First-principles data

Compound  Space group  System  Functional  Volume per atom [Å^3/atom]  experimental value
rock-salt hafnium nitride  -  -  r²SCANh  12  volume = 11.53 Å³/atom (diffraction)
Ag4Cd8Pb  I4/mmm  -  r2SCAN  21  -
AlAsSZn  R3m  -  r2SCAN  21  -
Al3Si4Th2  Cmce  -  r2SCAN  19  -
Heusler AlCu2Zr  Fm-3m  -  r2SCAN  15  -
Be8Sb15Si9  C2  no spin  HSEsol  23  -
Co2GdSi2  I4/mmm  -  r2SCAN  15  -
AsTiZr  Pnma  -  r²SCAN+rVV10  18  -
MnCo3B4  P21/m  -  r2SCAN  8  -
Ag2CuAsTe4  I-4  -  r²SCAN+rVV10  29  -
C2GdKO6  C2/c  -  r2SCAN  13  -
Ag16B8Ga8S31Se  P1  -  r²SCANh  19  -